| Crystal | Symmetry | Case | Method | Remark | Calculated band gap [eV] | lab value |
|---|---|---|---|---|---|---|
| ordered MgSe0.25Te0.75 | P-4m2 | under biaxial strain of +1.5% in the (100) plane, other dimensions fixed | revPBE | - | 2.22 | - |
| SiC7 | P-43m | ε_biax = +1% in the (001) plane | HSE06@PBE | - | 3.46 | - |
| GaBP2 | P3m1 | - | GW (G0W0 from PBEsol) | - | 0.98 | - |
| Sn5ZnP2BiAs | Amm2 | - | HSE06 | - | 0.00 | - |
| GaAl2N3 | P63mc | - | GW (G0W0 from PBEsol) | - | 4.67 | GaAl2N3 (alloy, P63mc): band gap 4.87 eV (film, optical transmittance and reflectance) |
| InF3 | R-3c | - | PBEsol | - | 4.21 | band gap 8.2 eV |
| 2D layered Cs3Sb2I9 | - | ε_biax = +1.6% in the (0001) plane | HSE06@PBE | - | 2.03 | unstrained Cs3Sb2I9 (layered perovskite, P-3m1): band gap 2.05 eV |
| ZrCl4 | P2/c | - | HSE06@PBE | - | 5.16 | - |
| ordered Hf1.5Zr0.5CN | I4/mmm | - | r2SCAN | - | 0.00 | - |
| B2NAs | P-6m2 | - | PBE0 | - | 0.00 | - |
| ordered Na0.5Li0.5H | P4/mmm | under biaxial strain of +2% in the (001) plane, other dimensions fixed | GW (G0W0 from PBE) | - | 5.69 | - |
| scheelite-type ThGeO4 | - | ε_biax = +0.75% in the (001) plane | HSE03 | - | 5.75 | - |
| WGeSi | Ibam | [010] axis strained uniaxially by -1.2% | PBEsol | - | 0.00 | - |
| ordered BaHf0.5Ti0.5Se3 | Pmm2 | - | PBE | - | 0.00 | - |
| PbSn3Ge4Si4 | Cm | [010] axis strained uniaxially by -1% | revTPSS | - | 0.00 | - |
| NiCoFe2 | P4/mmm | at 2.5 GPa | PBEsol | - | 0.00 | - |
| AgHg2InSe4 | Cm | - | WC | - | 0.00 | - |
| ordered Mg0.5Zn0.5Al2S4 | F-43m | in the MgZnAl4Se8 lattice | HSE06@PBE | - | 2.90 | - |
| ordered Mg0.5Zn0.5 | P-6m2 | ε_biax = -0.75% in the (0001) plane | LDA | - | 0.00 | unstrained Mg0.5Zn0.5 (oP4 (AuCd type), Pmma): band gap 0 eV (a metal, no gap) |
| ZrO2 | Pbca | - | PBE | - | 3.92 | ZrO2 (phase not stated): band gap 5.6 eV (nominal reported gap) |
| BAs | P6_3/mmc | under biaxial strain of +3% in the (0001) plane, other dimensions fixed | r2SCAN+rVV10 | doubtful: so small a gap may close between the k-points | 0.09 | unstrained BAs (F-43m): band gap 1.8 eV (approximate value) |
| C40 TaSi2 | - | - | RPBE | - | 0.00 | band gap 0 eV (a metal, no gap) |
| wurtzite MgO | P63mc | +5.4% shear strain between [1-100] and [0001] | GW (G0W0 from PBE) | - | 5.44 | unstrained MgO (Fm-3m): band gap 7.7 eV (approximate) |
| Ti2CN | R-3m | - | PW91 | - | 0.00 | - |
| VNbO5 | Cm | - | HSE06 | - | 3.16 | - |
| cubic GaSb | - | - | PBE0 | - | 1.60 | band gap 0.67 eV (direct) |
| MoRu6Si6 | P6/mmm | in the Ni6MoSi6 lattice | PBEsol | - | 0.00 | - |
| CuSbS2 | R3m | - | LDA | - | 0.00 | CuSbS2 (phase not stated): band gap 1.55 eV (300 K, indirect, optical absorption) |
| InAlPBi | R3m | ε_biax = -4.5% in the (0001) plane | r2SCAN | - | 0.00 | - |
| Ga7P4As3 | R3m | in the In7P4As3 lattice | PBE | - | 0.00 | - |
| 3C-SiC | F-43m | - | GW (G0W0 from PBE) | - | 2.24 | band gap 2.4 eV (3C, 300 K) |
| GaB5N5P | P3m1 | - | r2SCAN+rVV10 | - | 0.00 | - |